DFT results

When ordered SrHf0.5Ti0.5O3 in Pmm2 (-1.5% biaxial strain in the (001) plane) is calculated with r2SCAN, the lattice constant a is 3.966 Å, the lattice constant b is 7.851 Å, the lattice constant c is 4.111 Å, the density is 6.456 g/cm³, the mean distance to the nearest neighbour is 2.084 Å and the shortest distance from Sr to its first shell of neighbours is 2.689 Å. We ran r2SCAN+D3(BJ) on ordered In0.5Al0.5P in P3m1 and found that its calculated smallest direct gap is 2.099 eV. As measured, In0.5Al0.5P (zincblende random alloy, F-43m) has a smallest direct gap of 2.6 eV (film, low-temperature optical absorption). When ordered Mg0.25Cd0.5Hg0.25Se in Pmm2 (+1.5% uniaxial strain along [010]) is calculated with GLLB-SC, the hole mass (harmonic mean over directions) is 0.297 m_e. When Mg3 O7 Ti2 in Cmc21 is calculated with r2SCAN, the formation energy is -3.18 eV/atom. We ran SevenNet-l3i5 (machine-learned potential) on NbSiC2 in P63mc and found that its bulk modulus is 179 GPa. We ran rev-vdW-DF2 on eta-Hf3N2 in R-3m (-1% biaxial strain in the (0001) plane) and found that its density of states within about 0.2 eV of the Fermi level is 0.326 states/eV per atom, its energy relative to the unstrained cell is 4.004 meV/atom and its mean in-plane stress, positive in tension is -4.646 GPa. When a 2D sheet of Pb1 S1 is calculated with PBE (remark: doubtful), the electron affinity is 4.79 eV. We ran PBEsol on Br1 Cd1 Cs1 I2 in Pmmm (+2.4% uniaxial strain along [010], other dimensions held) and found that its calculated smallest direct gap is 1.364 eV.